{"formula": "ordered CuS₀.₇₅Se₀.₂₅", "sg": "P3m1", "xc": "LDA", "V/N [Å³ per atom]": 17.2}
{"formula": "As2 B1 In1", "sg": "R3", "xc": "PBE+D3(BJ)", "V/N [Å³ per atom]": 22.0}
{"formula": "CaCu5-type ThIr₅", "xc": "PBEsol", "V/N [Å³ per atom]": 17.3, "measured": "volume 17.51 Å³/atom (diffraction)"}
{"formula": "AgInAsCl", "sg": "P3m1", "case": "+1% biaxial strain in the (0001) plane", "xc": "BLYP", "V/N [Å³ per atom]": 31.7}
{"formula": "Bi1 Na6 Sb1", "sg": "P6̄m2", "xc": "PBEsol", "V/N [Å³ per atom]": 29.6}
{"formula": "O8 Pb3 Si1", "sg": "C2/m", "xc": "PBEsol", "V/N [Å³ per atom]": 12.2}
{"formula": "ordered Mg₀.₅Cd₀.₅Te", "sg": "R3m", "case": "-0.75% equibiaxial strain in (0001)", "xc": "PET-OMat-S (machine-learned potential)", "V/N [Å³ per atom]": 35.1}
{"formula": "delta-titanium nitride", "case": "under uniaxial strain of +1% in the [001] direction", "xc": "r2SCAN+D3(BJ)-ATM", "V/N [Å³ per atom]": 9.5, "measured": "unstrained TiN (Fm-3m): volume 9.49 Å³/atom (diffraction)"}
{"formula": "Al3 N1 V1", "sg": "Pm3̄m", "xc": "PBE", "V/N [Å³ per atom]": 13.0}
{"formula": "Hf1 Mn1 V1", "sg": "Imma", "case": "under uniaxial strain of -1% in the [001] direction", "xc": "PBE", "V/N [Å³ per atom]": 15.2}
{"formula": "ordered AlAs₀.₅Sb₀.₅", "sg": "P4̄m2", "case": "+1% equibiaxial strain in (001)", "xc": "PBEsol", "V/N [Å³ per atom]": 26.2}
{"formula": "NbZrCN", "sg": "P4/mmm", "case": "at 4 GPa", "xc": "PBEsol", "V/N [Å³ per atom]": 11.2}
{"formula": "ordered Cd₀.₅Zn₀.₅O", "sg": "R3m", "xc": "AM05", "V/N [Å³ per atom]": 14.0}
{"formula": "C7 Si6 Ti1", "sg": "R3m", "case": "under uniaxial strain of -1.5% in the [0001] direction", "xc": "PBEsol", "V/N [Å³ per atom]": 10.6}
{"formula": "Sc1 Y1", "sg": "P6̄m2", "case": "-1.2% equibiaxial strain in (0001)", "xc": "PBE", "V/N [Å³ per atom]": 28.2}
{"formula": "ordered CdSe₀.₅Te₀.₅", "sg": "R3m", "xc": "PBEsol", "V/N [Å³ per atom]": 31.2}
{"formula": "Al7 Pt1", "sg": "Pmmm", "xc": "EAM (force field)", "V/N [Å³ per atom]": 16.0}
{"formula": "lithium niobate", "sg": "P4mm", "xc": "PBE", "V/N [Å³ per atom]": 12.9, "measured": "LiNbO3 (R3c): volume 10.61 Å³/atom (293 K, diffraction)"}
{"formula": "PtNiAl3", "sg": "P3m1", "case": "at 12 GPa", "xc": "LDA", "V/N [Å³ per atom]": 13.5}
{"formula": "Mg1 Nb2 O9 Pb1 Sr2", "sg": "P3̄m1", "case": "pressure: 10 GPa", "xc": "PET-OMat-S (machine-learned potential)", "V/N [Å³ per atom]": 12.6}
{"formula": "Ga2 Ge2 Se5", "sg": "P3̄m1", "case": "pressure: 6 GPa", "xc": "LDA", "V/N [Å³ per atom]": 19.0}
{"formula": "Cd1 Hg1 S4 Zn2", "sg": "Cm", "case": "-1% equibiaxial strain in (100)", "xc": "AM05", "V/N [Å³ per atom]": 22.2}
{"formula": "Cl2 Nb1 Sb2 Sc1", "sg": "P6̄m2", "xc": "PBE+D3(BJ)", "V/N [Å³ per atom]": 22.2}
{"formula": "C2 Ta1 Zr1", "sg": "R3̄m", "case": "under uniaxial strain of -1.2% in the [0001] direction", "xc": "PBEsol", "V/N [Å³ per atom]": 11.7}
{"formula": "C6 Ta4 V1 W1", "sg": "P3m1", "case": "-3.6% equibiaxial strain in (0001)", "xc": "PBE", "V/N [Å³ per atom]": 10.3}
{"formula": "ordered Ge₀.₅Si₀.₅O₂", "sg": "C222₁", "xc": "PBEsol", "V/N [Å³ per atom]": 14.6}
{"formula": "Hf3P2Se2S", "sg": "Amm2", "case": "at 1.5 GPa", "xc": "PET-OMat-S (machine-learned potential)", "V/N [Å³ per atom]": 20.2}
{"formula": "Ta1 W3", "sg": "Pm3̄n", "case": "-2% equibiaxial strain in (110)", "xc": "LDA", "V/N [Å³ per atom]": 15.8}
{"formula": "RuWO5", "sg": "I4mm", "xc": "SevenNet-0 (machine-learned potential)", "V/N [Å³ per atom]": 17.7}
{"formula": "Al2 As4 Ga1 Sc1", "sg": "P4/mmm", "xc": "r2SCAN", "V/N [Å³ per atom]": 19.1}
{"formula": "Mg2OsH6", "sg": "Fm-3m", "case": "+2% biaxial strain in the (111) plane", "xc": "optB88-vdW", "V/N [Å³ per atom]": 8.5}
{"formula": "Al4 Ga1 N6 Sc1", "sg": "Cm", "xc": "PBEsol", "V/N [Å³ per atom]": 11.2}